{"compound": "AuRbI3", "space_group": "C2/m", "method": "DFT (r2SCAN)", "volume [Å³/atom]": 42.1, "experimental value": "volume 40.85 Å³/atom (295 K, diffraction)"}
{"compound": "cadmium stannate", "space_group": "Pbam", "method": "r2SCAN0", "volume [Å³/atom]": 12.4, "experimental value": "volume 12.51 Å³/atom (diffraction)"}
{"compound": "GaTi2", "space_group": "P6_3/mmc", "method": "r2SCAN+D4", "volume [Å³/atom]": 16.0, "experimental value": "volume 16.15 Å³/atom (diffraction)"}
{"compound": "V2NaO4", "space_group": "C2/c", "method": "revPBE+D3", "volume [Å³/atom]": 11.3, "experimental value": "volume 11.58 Å³/atom (293 K, diffraction)"}